Calculated properties

At the GGA-PBEsol level, Ga<sub>2</sub>InP<sub>3</sub> in I-4m2 (+2.25% shear, axes [100] and [001]) shows a hole mass (harmonic mean over directions) of 0.184 m_e, an energy relative to the unstrained cell of 1.928 meV/atom and a shear stress of 1.265 GPa.

According to DFT-LDA, 211 MAX phase AlCTi<sub>2</sub> (at p = 12 GPa) has a density of states within about 0.2 eV of the Fermi level of 0.336 states/eV per atom.

At the HSE03 level, In3Ga2P5 in I-4m2 (+2.4% uniaxial strain along [100], other dimensions held) shows a calculated band gap of 1.15 eV.

At the revPBE level, TaAs in I41md shows a calculated band gap of 0.00 eV.

At the DFT-LDA level, Ge<sub>4</sub>SSe<sub>3</sub> in Pm (under biaxial strain of -3% in the (001) plane) (remark: doubtful: the gap is so narrow that the bands may be crossed or inverted) shows a calculated smallest direct gap of 0.467 eV.

In the lab, GaN (P63mc) shows a volume of 11.52 Å³/atom (diffraction). According to r²SCAN, wurtzite GaN in P63mc has a volume of 11.4 Å³/atom.

According to GGA-PBE, O<sub>6</sub>SnSr<sub>2</sub>Ti in P4/mmm (remark: doubtful) has a hole mass (harmonic mean over directions) of 1.130 m_e.

According to GGA-PBE, ZrNb2V3N6 in P3m1 has a lattice constant a of 2.923 Å, a lattice constant c of 16.08 Å, a density of 7.171 g/cm³, a mean distance to the nearest neighbour of 2.136 Å, a shortest distance from N to its first shell of neighbours of 2.076 Å and a longest distance from N to its first shell of neighbours of 2.490 Å.

At the MACE-MPA-0 (machine-learned potential) level, BiFeMoP in P3m1 shows a shear modulus (Hill average) of 43.97 GPa, a Young's modulus (Hill average) of 116.1 GPa, an elastic constant C11 of 186.1 GPa, an elastic constant C12 of 81.21 GPa, an elastic constant C13 of 66.72 GPa and an elastic constant C33 of 168.8 GPa.

At the GGA-PBEsol level, C<sub>5</sub>Si<sub>3</sub>Ta<sub>3</sub> in Cm shows a lattice constant a of 4.536 Å, a lattice constant b of 10.02 Å, a lattice constant c of 5.505 Å, a density of 9.890 g/cm³, a mean distance to the nearest neighbour of 1.930 Å and a β of the conventional cell of 112.7 °.

At the HSE level, Sc2InGaO6 in R3 (-3% uniaxial strain along [0001]) shows a calculated smallest direct gap of 4.968 eV.

At the vdW-DF-cx level, Bi<sub>2</sub>FeO<sub>6</sub>Ru in R3 shows a net magnetic moment of 0.52 μB/atom.

At the GGA-PBEsol level, Fe2CoNi in P4/mmm shows a lattice constant a of 2.870 Å, a lattice constant c of 5.328 Å, a density of 8.678 g/cm³, a mean distance to the nearest neighbour of 2.426 Å, a shortest distance from Co to its first shell of neighbours of 2.424 Å and a longest distance from Co to its first shell of neighbours of 2.870 Å.

According to GGA-PBE, F<sub>2</sub>HSb in P4/mmm has a density of 3.312 g/cm³, a mean distance to the nearest neighbour of 2.137 Å, a lattice constant a of 4.416 Å, a lattice constant c of 4.133 Å and a mean distance from the Sb site to its 6 nearest neighbours of 2.161 Å.

According to GGA-PBEsol, ScGaO3 in R32 (on the lattice of ScInO3) has a calculated band gap of 2.85 eV.

At the HSE06@PBE level, antifluorite Rb2S in Fm-3m (at 1 GPa) shows a calculated band gap of 3.12 eV.

According to GGA-PBE, NbS<sub>8</sub>Ti<sub>2</sub>V in Pmmm (+4.5% shear, axes [010] and [100]) has a mean distance to the nearest neighbour of 2.362 Å, a shortest distance from S to its first shell of neighbours of 2.313 Å and a longest distance from S to its first shell of neighbours of 2.548 Å.

At the GGA-PBEsol level, C<sub>2</sub>HfVW in R3m shows a resistivity times mean free path, ρλ (along c) of 15.48 10⁻¹⁶ Ω m².

According to r²SCAN+D3(BJ), trigonal ReMo3S5Se3 in P3m1 (-1.2% uniaxial strain along [11-20]) has a density of states within about 0.4 eV of the Fermi level of 0.253 states/eV per atom, an energy relative to the unstrained cell of 1.559 meV/atom and a uniaxial stress, positive in tension of -2.141 GPa.

At the WC level, NbSi<sub>4</sub>V<sub>2</sub>Zr in Pmm2 (at p = 8 GPa) shows a density of states within about 0.2 eV of the Fermi level of 0.678 states/eV per atom.

At the GGA-PBE level, BaO<sub>6</sub>SrZr<sub>2</sub> in P4/mmm (at p = 12 GPa) shows a calculated smallest direct gap of 3.540 eV.

As measured, BN (F-43m) has a band gap of 6.0 eV (cubic, uncertainty 0.5 eV, X-ray emission spectra). At the GGA-PBE level, zinc blende BN shows a calculated band gap of 4.47 eV.

According to PBE+D3(BJ), Mg2CaCl6 in C2/m has a mean electron effective mass of 0.62 m_e.

At the PET-MAD-S 1.6 (machine-learned potential) level, AsGaSc<sub>2</sub>Ta<sub>2</sub> in F222 (under biaxial strain of +1.6% in the (010) plane) shows an energy relative to the unstrained cell of 6.072 meV/atom and a mean in-plane stress, positive in tension of 3.336 GPa.

At the r²SCAN+D4 level, Cl<sub>4</sub>MgZn in C2/m (under biaxial strain of -1.6% in the (100) plane) (remark: doubtful) shows a hole mass (harmonic mean over directions) of 1.310 m_e.

When TeZn (P63mc) is measured, the band gap is 2.3 eV (nanostructure, micro-photoluminescence of single nanowires at room temperature). At the GW (G0W0@PBE) level, wurtzite TeZn in P6<sub>3</sub>mc shows a calculated band gap of 2.30 eV.

According to MACE-MPA-0+D3(BJ) (machine-learned potential), MgO<sub>2</sub>Zn in P3m1 (ordered P3m1 structure with 38% unlike-atom pairs) has a formation energy of -2.21 eV/atom.

According to r²SCAN, Al<sub>4</sub>N<sub>3</sub>P in P-43m (remark: doubtful: the gap is so narrow that the bands may be crossed or inverted) has a calculated band gap of 0.11 eV.

At the GGA-PBE level, Ag<sub>2</sub>NiSn in Fm-3m shows a lattice constant a of 6.516 Å, a density of 9.437 g/cm³ and a mean distance to the nearest neighbour of 2.822 Å.

According to PBE+U, Hf3GeO8 in P4/mmm has a volume of 10.7 Å³/atom.

At the PET-OMat-S (machine-learned potential) level, CuAu-ordered GaInSb<sub>2</sub> shows a volume of 33.2 Å³/atom.

According to r²SCAN, AlGeTi<sub>3</sub> in Pm-3m has a density of 4.008 g/cm³, a mean distance to the nearest neighbour of 2.519 Å, a lattice constant a of 4.653 Å and a mean distance from the Ge site to its 6 nearest neighbours of 2.327 Å.